Computed values

HSE06+D3 predicts that rock-salt silver bromide [Fm-3m] has a volume per atom of 23.2 Å3/atom. In experiments on AgBr (Fm-3m), the volume is 24.07 Å³/atom (diffraction). r2SCAN meta-GGA predicts that Sr2OF2 [P3m1] has a volume per atom of 16.4 Å3/atom.